First-principles data

## zincblende SiC, uniaxial strain ∥ [001]: -2%
DFT-PBEsol results
volume: 10.3 Å³ per atom
measured: unstrained SiC (F-43m): volume = 10.35 Å³/atom (diffraction)

## ordered Ta0.75Nb0.25C (Pm-3m)
DFT-PBE results
volume: 11.2 Å³ per atom

## B2 MgAu (Pm-3m), -2.4% uniaxial strain along [001], other dimensions held
PET-OMat-S (machine-learned potential) results
remark: without LO-TO splitting
highest zone-center phonon: 201 cm⁻¹

## BeZnS2 (P-4m2)
DFT-PBEsol results
formation energy: -0.93 eV per atom

## α-Ti (P63/mmc), at 3 GPa
DFT (r2SCAN) results
density of states within about 0.2 eV of the Fermi level: 0.880 states/eV per atom
Drude plasma energy (mean over directions): 3.984 eV
Drude plasma energy (in the basal plane): 3.916 eV
Drude plasma energy (along c): 4.117 eV
resistivity times mean free path, ρλ (mean over directions): 11.89 10⁻¹⁶ Ω m²
resistivity times mean free path, ρλ (in the basal plane): 12.92 10⁻¹⁶ Ω m²
measured: Ti (P63/mmc) at ambient pressure: plasma energy = 2.52 eV (Drude fit by eye to infrared optical constants)

## RuAgCu2 (P4/mmm)
DFT (r2SCAN) results
remark: without LO-TO splitting
highest zone-center phonon: 232 cm⁻¹

## wurtzite HgS
DFT (LDA) results
remark: without LO-TO splitting
highest zone-center phonon: 295 cm⁻¹
measured: HgS (P3121): highest zone-centre phonon = 342 cm⁻¹ (Raman and infrared spectroscopy)

## defect chalcopyrite CdGa2Te4 (I-4), on the lattice of CdIn2Te4
DFT-PBE results
computed smallest direct gap: 0.825 eV